Computed values

| compound | symmetry | system | functional | cell volume per atom [Å^3/atom] | measured |
|---|---|---|---|---|---|
| In₃Ga₂AlN₆ | P3m1 | - | PET-OMat-S+D3(BJ) (machine-learned potential) | 13.4 | - |
| cubic perovskite PbVO₃ | - | - | PET-OMat-S (machine-learned potential) | 12.2 | PbVO3 (P4mm): volume 13.49 Å³/atom (293 K, diffraction) |
| Ba₃TaSn₂O₉ | P4/mmm | - | SevenNet-0 (machine-learned potential) | 14.8 | - |
| AuSbAsCl | P3m1 | at 6 GPa | LDA | 20.1 | - |
| K₂ClBr | R3̄m | - | BLYP | 36.6 | - |
| TaNbP₂ | Pc | - | PBEsol | 15.5 | - |
| AlBN₂ | P3̄m1 | - | vdW-DF | 12.9 | - |
| V₂MoRu | Fm3̄m | at 4.5 GPa | MACE-MPA-0 (machine-learned potential) | 13.9 | - |
| D022 tantalum trialuminide | I4/mmm | - | EAM (force field) | 16.8 | volume 15.75 Å³/atom (293 K, diffraction) |
| L12 Ag3In | Pm-3m | - | SevenNet-l3i5 (machine-learned potential) | 19.1 | volume 17.79 Å³/atom (diffraction) |
| LiNbO₂ (lithium niobite) | P6₃/mmc | -1.2% uniaxial strain along [0001] | CHGNet 0.3.0 (machine-learned potential) | 9.9 | unstrained LiNbO2 (P63/mmc): volume 9.66 Å³/atom (diffraction) |
| AlSb | Pa-3 | - | LDA | 25.8 | AlSb (F-43m): volume 28.86 Å³/atom (diffraction) |
| SnGeSi₄ | P3m1 | - | PET-MAD-S 1.6 (machine-learned potential) | 22.8 | - |
| GeSi₂ | P3̄m1 | +1% biaxial strain in the (0001) plane | Tersoff (force field) | 21.2 | - |
| CaPbHf₂O₆ | Amm2 | - | PBEsol | 13.4 | - |
| CuAu-ordered InGaSb₂ | P4̄m2 | +2.4% uniaxial strain along [100] | MACE-MPA-0 (machine-learned potential) | 33.2 | - |